Simulation summary

Within GGA-PBEsol, Ga3AlBP5 in R3m is found to have a transverse speed of sound in a polycrystal of 3.923 km/s and an elastic Debye temperature of 490.6 K.

monoclinic ordered Si0.5Sn0.25Ge0.25 in Cc (uniaxial strain ε = -2% along [001]) was studied in HSEsol, where its computed band gap equals 0.69 eV.

Within HSE, rhombohedral intermetallic PdNi2Sn4 in R-3m is found to have a computed band gap of 0.00 eV.

monoclinic tin platinum telluride SnPt3Te8 in C2/m was studied in r2SCAN+D3(BJ), where its computed band gap equals 0.00 eV.

Within CAM-B3LYP, tetragonal rubidium lithium magnesium sulfide RbLiMgS2 in I-4m2 is found to have a computed band gap of 7.25 eV.

Zr2S2SeTe in P3m1 was studied in r2SCAN+D3(BJ), where its density of states within about 0.2 eV of the Fermi level equals 0.222 states/eV per atom.

Within PET-OMAD-S (machine-learned potential), InTeS in Cmcm (at 3 GPa) is found to have a lowest optical phonon at the zone centre (negative if imaginary) of 38.27 cm⁻¹.

Within SevenNet-l3i5+D3(BJ) (machine-learned potential), orthorhombic indium sulfide InS in Fmm2 is found to have a formation energy of -0.60 eV/atom. In experiments on InS (Pnnm), the formation enthalpy is -133.9 kJ/mol (298 K).

Within HSE, trigonal ordered Hf0.75Ti0.25P in P3m1 is found to have a density of states within about 0.2 eV of the Fermi level of 0.204 states/eV per atom.

triclinic GaB4AsP3Sb in P1 was studied in GGA-PBEsol, where its volume equals 14.5 Å³/atom.

tetragonal intermetallic ScTaGa in P4/nmm was studied in HSE (remark: doubtful: it includes the strain energy of another functional's geometry), where its formation energy equals -0.47 eV/atom.

Within MS-PBEl, Heusler ScCu2In in Fm-3m (under biaxial strain of -1% in the (001) plane) is found to have a volume of 16.1 Å³/atom. When unstrained ScCu2In (Fm-3m) is measured, the volume is 16.09 Å³/atom (diffraction).

triclinic CuC2NH2I in P-1 was studied in rVV10, where its formation energy equals -0.15 eV/atom.

Within PET-OMat-S (machine-learned potential), rhombohedral CsYSTe in R3m (remark: without LO-TO splitting) is found to have a highest zone-center phonon frequency of 223 cm-1.

Within rVV10, monoclinic CaBiSbF8 in Cm is found to have a mean electron effective mass of 1.92 m_e.

CsRbSe in F-43m was studied in GGA-PBEsol, where its Poisson's ratio (Hill average) equals 0.324, its longitudinal speed of sound in a polycrystal equals 2.457 km/s, its transverse speed of sound in a polycrystal equals 1.254 km/s and its elastic Debye temperature equals 117.8 K.

Within r2SCAN+D3(BJ), monoclinic ordered Nb2CSe0.5S0.5Te in Cm (under biaxial strain of +1% in the (100) plane) is found to have a longest distance from Se to its first shell of neighbours of 2.625 Å and a strain normal to the (100) plane of -0.501 %.

NaNCO in R3m (at 7.5 GPa) was studied in GGA-PBEsol, where its volume equals 11.7 Å³/atom. Measurements on NaNCO (R3m) at ambient pressure find a volume of 13.93 Å³/atom (diffraction).

Within PBEsol+SOC, cubic intermetallic Mn5Al3 in Im-3m is found to have a density of states within about 0.2 eV of the Fermi level of 1.184 states/eV per atom, a largest spin moment on one atom of 2.831 μB and a largest orbital moment on one atom, in size of 0.018 μB.

Within HSE, tetragonal Ni5GeGa in P4/mmm is found to have a computed band gap of 0.00 eV.

orthorhombic Mg2GeO4 in Imma (uniaxial strain ε = -1% along [001]) was studied in PET-OMat-S (machine-learned potential), where its lowest optical phonon at the zone centre (negative if imaginary) equals 159.0 cm⁻¹.

Within MACE-MPA-0 (machine-learned potential), monoclinic ordered Ba2Sn0.5Si0.5O4 in Pm (remark: without LO-TO splitting) is found to have a highest zone-center phonon frequency of 814 cm-1.

tetragonal intermetallic V4FeNi in P4/mmm was studied in r²SCAN (remark: doubtful), where its density of states within about 0.2 eV of the Fermi level equals 0.695 states/eV per atom, its spin polarisation near the Fermi level equals 9.16 % and its largest spin moment on one atom equals 2.344 μB.

Within vdW-DF3-opt2, hexagonal intermetallic Ti2Sn in P63/mmc (remark: doubtful: the average over energy may be far from the value at the Fermi level itself, and can even change the other way) is found to have a density of states within about 0.2 eV of the Fermi level of 0.622 states/eV per atom.